PET-MAD-S 1.6 (machine-learned potential) run on WCS (C2/m) finished: mean atomic volume = 12 Å³ per atom
PET-MAD-S 1.6 (machine-learned potential) run on GaAl3O6 (Cm), +1.5% biaxial strain in the (001) plane finished: mean atomic volume = 10 Å³ per atom
PBE run on GaPO4 (I-4) (remark: doubtful) finished: Poisson's ratio (Hill) = 0.200
WC run on Fe2Ni (P-3m1) finished: heat of formation = 0.1 eV atom⁻¹
PBEsol run on PbO, sheet (remark: doubtful: it includes the strain energy of another functional's geometry) finished: heat of formation = -1.0 eV atom⁻¹
r2SCAN+D3(BJ) run on AuCuSn2 (P3m1), -3.6% biaxial strain in the (0001) plane finished: calculated Eg = 0.0 eV
PET-OMat-S (machine-learned potential) run on Pb4SSe2Te (R3m) finished: Voigt–Reuss–Hill shear modulus = 21.90 GPa, isotropic Young's modulus in the Voigt–Reuss–Hill (VRH) scheme = 56.12 GPa, c11 = 70.75 GPa, c12 = 24.47 GPa, c13 = 34.08 GPa, c33 = 58.82 GPa
PBE+D4 run on Al2Se3 (R3), +1.5% biaxial strain in the (0001) plane finished: mean atomic volume = 25 Å³ per atom [lab value: unstrained Al2Se3 (Cc): volume = 24.63 Å³/atom (diffraction)]
PBE run on MnFePtNi5 (P4/mmm), -3% biaxial strain in the (100) plane finished: near-Fermi-level density of states (DOS, window half-width ≈ 0.2 eV) = 0.802 states/eV per atom, near-EF spin polarization = -29.52 %, highest spin moment of any atom = 3.177 Bohr magnetons
PBEsol run on Sr2CaF6 (Immm) finished: effective mass of electrons = 0.52 m0
PBEsol0 run on Sc2Ge2Se2S3 (P3m1), +0.5% biaxial strain in the (0001) plane (remark: doubtful: it includes the strain energy of another functional's geometry) finished: strain energy = 3.959 meV atom⁻¹
PBEsol run on Cr3Re (P4/mmm) finished: near-Fermi-level density of states (DOS, window half-width ≈ 0.2 eV) = 1.051 states/eV per atom, mean magnitude of the group velocity on the Fermi surface = 3.510 10⁵ m/s
PBE run on Mg3Zn4O7 (R3m), R3m order with 14% unlike pairs finished: heat of formation = -1.9 eV atom⁻¹
PBEsol run on CaTlScN2 (R3m) finished: calculated minimum direct band gap = 1.993 eV
HSE06 run on AlPS2Te2 (C2), +3% biaxial strain in the (001) plane finished: calculated minimum direct band gap = 1.037 eV
r2SCAN run on Ge4Se3Te (P4mm) (remark: doubtful: it includes the strain energy of another functional's geometry) finished: heat of formation = -0.1 eV atom⁻¹
MEAM (force field) run on MnFeNi2 (Pmm2) (remark: without LO-TO splitting) finished: maximum zone-center phonon frequency (no LO-TO splitting) = 273 1/cm
PET-OMat-S (machine-learned potential) run on anti-Ruddlesden-Popper Sr4Sb2O (I4/mmm), +4.5% shear strain between [100] and [001] finished: strain energy = 4.840 meV atom⁻¹, τ = 1.124 GPa
r2SCAN run on Al3P2As (Imm2) (remark: doubtful) finished: effective mass of electrons = 0.32 m0
PET-MAD-S 1.6+D3(BJ) (machine-learned potential) run on Mo4S6SeTe (Pm) finished: mean atomic volume = 19 Å³ per atom
r2SCAN run on W2CoNi (Pmmm) finished: mean atomic volume = 13 Å³ per atom
PBE run on TaWMo (Fmm2), -1.5% uniaxial strain along [100] finished: near-Fermi-level density of states (DOS, window half-width ≈ 0.2 eV) = 0.488 states/eV per atom, mean magnitude of the group velocity on the Fermi surface = 7.576 10⁵ m/s, strain energy = 4.292 meV atom⁻¹, stress along the uniaxial loading direction (positive for tension) = -5.226 GPa
PBEsol run on CoNi3Si2 (P-3m1) (remark: doubtful: it includes the strain energy of another functional's geometry) finished: heat of formation = -0.5 eV atom⁻¹
PW91 run on Hf3InN4 (Pm-3m) finished: near-Fermi-level density of states (DOS, window half-width ≈ 0.2 eV) = 0.276 states/eV per atom
r2SCAN run on NaV6CuO12 (P2) finished: net magnetization = 0.4 μ_B/atom
AM05 run on Co4GeSi (P-6m2) finished: near-Fermi-level density of states (DOS, window half-width ≈ 0.2 eV) = 1.067 states/eV per atom
MACE-MPA-0 (machine-learned potential) run on Cu2CdHfO4 (C2/m), +3% biaxial strain in the (001) plane finished: mean atomic volume = 15 Å³ per atom
PBEsol run on anti-Ruddlesden–Popper Ca4Bi2O, -3% uniaxial strain along [001] (remark: without LO-TO splitting) finished: maximum zone-center phonon frequency (no LO-TO splitting) = 310 1/cm
SevenNet-l3i5 (machine-learned potential) run on Zr2Al (I4/mcm), +0.5% biaxial strain in the (001) plane finished: strain energy = 0.383 meV atom⁻¹, average in-plane normal stress (+ tensile, − compressive) = 0.587 GPa
Stillinger-Weber (force field) run on Cd2HgZnS4 (P3m1), -0.8% biaxial strain in the (0001) plane finished: strain energy = 1.345 meV atom⁻¹, average in-plane normal stress (+ tensile, − compressive) = -1.171 GPa
PBE run on TiNbC2 (P4/mmm) finished: heat of formation = -0.8 eV atom⁻¹
PBEsol run on LaCu4Ni (Cmmm) finished: near-Fermi-level density of states (DOS, window half-width ≈ 0.2 eV) = 0.535 states/eV per atom